Compound	Symmetry	Method	Result	measured
ordered LiGaSe1.5Te0.5	C2, No. 5	DFT (LDA)	conduction-band effective mass 0.22 mₑ	-
ZnRu3Hf4	P4/mmm, No. 123	DFT (LDA)	density of states within about 0.2 eV of the Fermi energy 0.287 states/eV per atom	-
In3PAs2	P-3m1, No. 164	rMS-RPBEl	computed electronic band gap 0.00 eV	In3PAs2 (alloy, F-43m): band gap 0.7 eV (0 K, transmission edge and photoluminescence)
SiO2	I41/amd, No. 141	MACE-MPA-0 (machine-learned potential)	energy relative to the C2/m phase 31.16 meV per atom	-